Compound; Symmetry; System; Functional; Result; experimental value
Cl₄I₃Nb₃Te; P3m1; -; r2SCAN+rVV10; calculated bandgap energy 0.77 eV; -
CaPdSi₃; I4mm; -; r²SCAN; cell volume per atom 17.6 Å^3/atom; -
As₁₀Cs₃In₁₃; R3m; temperature: 300; r2SCAN+rVV10; lattice thermal conductivity κ_L in the c direction at 300 K from the phonon BTE with the r2SCAN functional 1.93 W/(m·K); -
Ca2ZnFeSi4O12; C2; -; r2SCAN+U; calculated bandgap energy 3.03 eV; -
Ag₃AuCu₈O₆; C2/m; temperature: 600, bands: hse06, carriers: electrons, doping: 19; r2SCAN's bands fitted to HSE06's (with spin-orbit coupling); E_g of the adopted band structure in HSE06 with spin-orbit interaction 1.79 eV; -
Mo₃N₂; P6₃/mmc; -; r²SCAN; total magnetic moment per atom 0.00 μB/atom; -
lithium peroxide; P6̄m2; -; r²SCAN; cell volume per atom 8.2 Å^3/atom; Li2O2 (P63/mmc): volume = 8.47 Å³/atom (diffraction)
GaAl3O6; R3; temperature: 300, grain: 20; Boltzmann equation in r2SCAN; "κ_l,avg (300 K, phonon BTE, r2SCAN) 18.61 W/(m·K); lowest principal lattice thermal conductivity at 300 K from the phonon Boltzmann equation with r2SCAN force constants 18.11 W/(m·K); highest-to-lowest directional ratio of lattice thermal conductivity κ_l at 300 K obtained by solving the BTE with r2SCAN force constants 1.08; r2SCAN BTE mode-averaged phonon linewidth normalized by frequency at 300 K 1.01 %; proportion of κ_L due to wave-like phonon tunnelling at 300 K (Boltzmann equation, r2SCAN) 2.41 %; r²SCAN κ_l,avg at T = 300 K and grain size d = 20 nm 5.9 W/(m·K)"; -
kesterite-type copper zinc germanium sulfide; -; -; Boltzmann transport at a constant relaxation time (r2SCAN's bands fitted to HSE06's, with spin-orbit coupling); "hole conductivity effective mass at p = 10²¹ cm⁻³ and 600 K 1.11 m_e; p-type Seebeck coefficient S (CRTA, p = 10²¹ cm⁻³, T = 600 K) 134 μV K⁻¹; best-to-worst-axis S²σ ratio at 600 K, at the electron concentration that maximises the best-axis S²σ 3.2; p-type PF_best/PF_worst at 600 K and the optimal doping for the best axis 1.0; complexity factor N_v*K* for n-type doping of 10²¹ carriers/cm³ at 600 K 1.5; complexity factor N_v*K* for p-type doping of 10²¹ carriers/cm³ at 600 K 3.6"; -
orthorhombic calcium manganite; -; -; r2SCANh; heat of formation -2.56 eV atom⁻¹; formation enthalpy = -1238 kJ/mol (powder)
N₂ThZn; P3m1; -; HSE; "calculated minimum direct energy gap 3.20 eV; crystallographic density D_x 8.70 g cm⁻³; formation energy with respect to competing phases 91 meV atom⁻¹"; -
Al₂O₅Si; I4₁/amd; temperature: 300, mass of: O, mass: 8.0; Boltzmann equation in r2SCAN, with O's mass set to 8; "r2SCAN Boltzmann-transport lattice thermal conductivity κ_lat at 300 K, averaged over x, y and z, with the mass of one element artificially changed 22.45 W/(m·K); largest principal value of the r2SCAN BTE lattice thermal conductivity tensor at 300 K with the mass of one element artificially altered 28.18 W/(m·K); lattice thermal conductivity along the least conductive direction at 300 K (BTE, r2SCAN, one element's atomic mass modified) 10.99 W/(m·K); ratio of maximum to minimum directional lattice thermal conductivity at 300 K from the Boltzmann transport equation with r2SCAN and an altered atomic mass for one element 2.56; isotopically pure average lattice thermal conductivity at 300 K (r2SCAN, BTE, one element's mass changed) 22.49 W/(m·K); mean phonon Γ/ω at 300 K (r2SCAN BTE, atomic mass of one species altered) 1.56 %"; -
GeOZr₃; Cmcm; -; r²SCAN; "shear modulus 83 GPa; tensile modulus 212 GPa"; -
ordered Mg₀.₂₅Hg₀.₇₅As₄; P1; temperature: 600, carriers: electrons, doping: 19; AMSET, without screening, in r2SCAN with spin-orbit coupling; "AMSET-calculated electron mobility μ_e at 600 K 38 cm2/V·s; Seebeck coefficient calculated with AMSET at 600 K and an electron concentration of 10¹⁹ cm⁻³ -372 μV K⁻¹; AMSET-calculated power factor (PF) at 600 K, maximised over electron concentration 16.1 μW/(cm K²)"; -
AlO₆RhSr₂; Cm; (201) surface plane; r²SCAN; surface energy per unit area 1.17 J m-2; -
orthorhombic indium monosulfide; -; -; r2SCAN+rVV10; "shear modulus 21.7 GPa; tensile modulus 53.8 GPa"; -